{"compound": "GeSi2N4", "space_group": "P21/m", "method": "evGW@r2SCAN", "calculated width of the largest electronic gap close to EF [eV]": 6.123, "calculated energy gap between occupied and unoccupied states [eV]": 6.123}
{"compound": "wolframite-type GaTaO4", "space_group": "P2/c", "system": "Co on the Ga site (CoGa), 1 out of 4", "method": "hybrid DFT (HSE06)", "calculated width of the largest electronic gap close to EF [eV]": 3.946, "calculated energy gap between occupied and unoccupied states [eV]": 3.946, "lab value": "undoped GaTaO4 (P2/c): band gap 4.61 eV (powder, diffuse reflectance)"}
{"compound": "CaFeGaO4", "space_group": "Cmcm", "system": "neutral Li interstitial defect (Li_i), 28-atom host supercell", "method": "LDA+U", "calculated width of the largest electronic gap close to EF [eV]": 1.253, "calculated energy gap between occupied and unoccupied states [eV]": 0.220}
{"compound": "ScInN2", "space_group": "P3m1", "system": "Y on the Sc site (YSc) (site 2 of 2), 1 out of 8", "method": "hybrid DFT (HSE06)", "calculated width of the largest electronic gap close to EF [eV]": 2.172, "calculated energy gap between occupied and unoccupied states [eV]": 2.172}